r2SCAN+D3(BJ) gives gamma-GaSe [R3m] (+1.2% biaxial strain in the (0001) plane) a cell volume per atom of 24.9 Å³ per atom. Measurements on unstrained GaSe (P63/mmc) find a volume of 24.13 Å³/atom (diffraction).
GW (G0W0@PBE) gives cubic perovskite BaTiO3 a computed band-gap energy of 3.10 eV. In experiments on it, the band gap is 3.41 eV (thermal gap from high-temperature equilibrium conductivity (above 600 C), conductivity minimum vs PO2).
GGA-PBEsol gives intermetallic NiCu3Al4 [Pmmm, No. 47] (uniaxial strain ∥ [100]: +1.2%) an a of 2.927 Å, a b-axis length of 4.153 Å, a cell parameter along the c axis of 8.286 Å, a ρ_calc of 5.889 g/cm3, an average nearest-neighbor distance ⟨dNN⟩ of 2.513 Å and a shortest center-to-vertex distance in the Al coordination polyhedron of 2.479 Å.
GGA-PBE gives CrTiCN [Pmmm, No. 47] ((001) biaxial strain, ε = +2.4%) an a of 3.047 Å, a b-axis length of 3.105 Å, a cell parameter along the c axis of 4.139 Å, a ρ_calc of 5.337 g/cm3, an average nearest-neighbor distance ⟨dNN⟩ of 2.070 Å and a shortest center-to-vertex distance in the C coordination polyhedron of 2.070 Å.